When iron cobalt gallium silicide (Fe₄Co₈Ga₃Si) [R3̄m] is calculated with r²SCAN, the volume is 11 A^3/atom. We ran HSE06 on PbYBiZrO6 [P1] and found that its computed direct gap E_g^dir is 3.17 eV. We ran r²SCAN on BeAg₂SiS₄ [I4̄] and found that its κ_L along a at 300 K (BTE, r2SCAN) is 1.48 W/mK, its κ_lat,b (300 K, BTE, r2SCAN) is 1.48 W/mK, its lattice thermal conductivity κ_L in the c direction at 300 K from the phonon BTE with the r2SCAN functional is 1.20 W/mK, its phonon mean free path at 50% cumulative lattice thermal conductivity at 300 K (BTE, r2SCAN) is 8.1 nm, its r2SCAN-BTE orientationally averaged lattice thermal conductivity at 300 K in the isotopically pure limit is 1.40 W/mK and its four-phonon (4ph) share of scattering among the phonons responsible for heat transport at 300 K from the Peierls–Boltzmann equation in r2SCAN is 30.4 %. We ran r²SCAN on yttrium bismuth oxide (Y₂Bi₂O₇) [P2₁] (remark: without LO-TO splitting) and found that its highest Γ-point phonon frequency is 669 cm-1. We ran r²SCAN+rVV10 on PbGeTeSe [R3m] and found that its volume is 28 A^3/atom. When α-GeSe [Pnma] is calculated with HSE06, on the structure from r²SCAN+D4, the electronic contribution to the relative permittivity at the HSE06 level is 11.77. We ran Boltzmann equation in r²SCAN on Mg₃Cs₄Br₄Cl₆ [I4/mmm] and found that its Wigner coherence term as a fraction of the total lattice thermal conductivity at 300 K (r2SCAN, Boltzmann transport) is 19.82 %, its anisotropy factor κ_lat(max)/κ_lat(min) at T = 300 K from the BTE with the r2SCAN meta-GGA is 2.87, its smallest principal value of the lattice thermal conductivity tensor at 300 K from the Boltzmann transport equation with r²SCAN is 0.51 W/mK, its ⟨Γ/ω⟩ (phonon BTE, r2SCAN, 300 K) is 6.20 % and its κ_l,avg at T = 300 K (r²SCAN) is 1.13 W/mK. When Zr₂BS MAX phase is calculated with PBEsol, the E_form is -1.3 eV per atom. When V3Mo2Tc3 [Pmmm] is calculated with r²SCAN, the bulk resistivity at room temperature is 8 micro-ohm cm. When PdGeO₄ [P2/m] (temperature: 300) is calculated with r²SCAN, the largest principal value of the r2SCAN BTE lattice thermal conductivity tensor at 300 K is 46.72 W/mK, the r2SCAN-BTE orientationally averaged lattice thermal conductivity at 300 K in the isotopically pure limit is 35.46 W/mK, the four-phonon (4ph) share of scattering among the phonons responsible for heat transport at 300 K from the Peierls–Boltzmann equation in r2SCAN is 7.9 %, the phonon mean free path at 50% cumulative lattice thermal conductivity at 300 K (BTE, r2SCAN) is 59.1 nm, the κ_L along a at 300 K (BTE, r2SCAN) is 25.81 W/mK and the κ_lat,b (300 K, BTE, r2SCAN) is 46.72 W/mK. When MgAu2O4 [C2/c] (temperature: 300) is calculated with Boltzmann equation in PET-MAD, on a structure that the potential relaxed and DFT didn't, the MLIP-BTE ⟨κ_lat⟩ at 300 K is 4.38 W/mK, the maximum directional lattice thermal conductivity κ_lat at T = 300 K (BTE with MLIP force constants) is 5.77 W/mK, the Boltzmann-transport lattice thermal conductivity κ_l along the poorest-conducting direction at 300 K from a machine-learned force field is 3.56 W/mK, the κ_L,max/κ_L,min at 300 K (MLIP, BTE) is 1.62, the directionally averaged lattice thermal conductivity κ_L of the isotopically pure crystal at 300 K from the phonon BTE with an ML potential is 4.39 W/mK and the average fractional linewidth Γ/ω at T = 300 K from the phonon BTE with an ML potential is 2.78 %. When MgSb₂Te₂Se₂ [R3̄m] is calculated with vdW-DF-cx, the volume is 28 A^3/atom. We ran r²SCAN on erbium iron carbide (ErFeC) [P4₂/mmc] and found that its mass per unit volume is 8.45 g/cc, its E_compound − E_competing phases is 25 meV per atom and its density of states at the Fermi energy is 0.17 per eV per atom. We ran Boltzmann equation in r²SCAN on zirconium rhodium arsenide (ZrRhAs) [F4̄3m] (temperature: 300) and found that its κ_l,avg at T = 300 K (r²SCAN) is 23.2 W/mK, its smallest principal value of the lattice thermal conductivity tensor at 300 K from the Boltzmann transport equation with r²SCAN is 23.17 W/mK, its anisotropy factor κ_lat(max)/κ_lat(min) at T = 300 K from the BTE with the r2SCAN meta-GGA is 1.00, its ⟨Γ/ω⟩ (phonon BTE, r2SCAN, 300 K) is 0.31 % and its Wigner coherence term as a fraction of the total lattice thermal conductivity at 300 K (r2SCAN, Boltzmann transport) is 0.37 %. We ran r²SCAN on zinc scandium nitride (ZnSc₇N₈) [Fm3̄m] (remark: the magnetic order is undecided) and found that its net spin moment is 0.0 μ_B/atom. We ran HSE06 with spin-orbit coupling where it matters, at 300 K on ZnSi4C4 [P-3m1] (carriers: holes) and found that its density of states effective mass of holes calculated with the HSE06 hybrid functional is 2.31 m0. When AlZn₂PTe₂ [Cmc2₁] is calculated with r²SCAN, the G-modulus is 31 GPa and the modulus of elasticity is 80 GPa. We ran HSE06 on NASICON-type MnTi₄P₆O₂₄ and found that its computed energy band gap is 4.1 eV. We ran r²SCAN on PbAg₃Ge₂Si₂P₆ [Fmm2] and found that its E_form is -0.1 eV per atom. We ran r²SCAN, intrinsic part, bands filled at 300 K on Pt3Ge2 [Pnma] and found that its unconventional spin Hall conductivity (r²SCAN, spin polarisation along the spin flow) is 165 ħ/e S/cm and its r2SCAN SHC is 366 ħ/e S/cm. When GaTe (C2/m) is measured, the volume is 29.94 Å³/atom (diffraction). We ran HSE06+D3 on monoclinic GaTe [C2/m] and found that its volume is 29 A^3/atom. We ran r²SCAN+U on Ba7Ca2Mn5O20 [C2] (temperature: 300) and found that its relative weight of four-phonon processes in the scattering of heat-conducting phonons at 300 K (r2SCAN+U Boltzmann transport) is 25.3 % and its phonon mean free path at 50% cumulative lattice thermal conductivity at 300 K (BTE, r2SCAN+U) is 1.6 nm. We ran r²SCAN+rVV10 on bismuth mercury tantalum fluoride (BiHg₂TaF₆) [C2/m] and found that its site magnetic moment (max.) is 0.42 Bohr magnetons, its magnetisation μ_0M is 0.03 T, its spin polarization ratio at the Fermi energy (absolute value) is 8 % and its energy gain of the FM state over the most stable alternative spin configuration is 7 meV per magnetic atom. We ran r²SCAN on the (100) surface of Sc3Al5O12 [Ia-3d] and found that its specific surface energy is 1.8 J m-2. When LiNd4Ga6Al6 [Im-3m] is calculated with a learned potential, quasi-harmonic to first order, on a structure that the potential relaxed and DFT didn't, the MLIP-predicted CLTE at T = 300 K, averaged over the three axes is 15.4 10⁻⁶/K, the average linear CTE (300–1000 K, MLIP) is 16.2 10⁻⁶/K, the average Grüneisen parameter at 300 K from a machine-learning potential is 1.59, the thermal pressure coefficient αK_T at 300 K (MLIP) is 3.10 MPa/K, the α_a(300 K) from a machine-learned interatomic potential is 15.4 10⁻⁶/K and the α_b (300 K, MLIP) is 15.4 10⁻⁶/K. When scandium titanium nitride (ScTi₃N₄) [Pm3̄m] is calculated with r²SCAN, the mass per unit volume is 5.13 g/cc, the E_compound − E_competing phases is 34 meV per atom, the cohesive energy of the solid is 6.62 eV per atom and the density of states at the Fermi energy is 0.39 per eV per atom. We ran Boltzmann transport at a constant relaxation time (r²SCAN's bands fitted to HSE06's, with spin-orbit coupling) on magnesium sulfide (MgS₂) [Pa3̄] (temperature: 600, bands: hse06, doping: 21) and found that its S (p-type, 10²¹ cm⁻³, 600 K, constant τ) is 137 μV K⁻¹, its conductivity effective mass m*_c at 600 K for a hole concentration of 10²¹ cm⁻³ is 1.10 m0, its p-type Fermi surface complexity factor N_v*K* (10²¹ cm⁻³, 600 K) is 3.8, its p-type PF_max (600 K, τ = 10 fs) is 48.7 μW/(cm K²), its doping-optimized p-type power factor along the most favorable axis at 600 K for a 10 fs scattering time is 48.7 μW/(cm K²) and its ratio of the maximum p-type power factor along the best axis to the worst-axis power factor at the same carrier concentration and 600 K is 1.0. When K2ZnTe2 [Ibam] is calculated with Meep, on r²SCAN+rVV10 with the gap of HSE06, the WGP extinction ratio at 248 nm is 41.0 dB and the wire-grid polarizer transmittance at 248 nm is 36 %. When GaAl4P5 [Cmc21] is calculated with r²SCAN+rVV10, the G-modulus is 51 GPa and the modulus of elasticity is 128 GPa. We ran r²SCAN on pyrite CuS₂ and found that its r2SCAN electron-phonon resistivity at 300 K in the lowest-resistivity direction is 33.11 micro-ohm cm, its resistivity ratio of the least conductive to the most conductive direction at the r2SCAN level is 1.00, its ρ_ph(77 K) from Ziman's formula with r2SCAN is 4.98 micro-ohm cm, its phonon-limited temperature coefficient of resistivity α (300 K) is 0.371 % per K, its Drude relaxation time at 300 K (r2SCAN) is 7.6 fs and its plasma energy ħω_p (r2SCAN) is 4.41 eV. When Al₂ZnSiN₄(100) [P2₁] is calculated with r²SCAN, the specific surface energy is 2.2 J m-2. When indium tantalum oxide (InTaO₃) [R3m] is calculated with r²SCAN, the volume is 15 A^3/atom.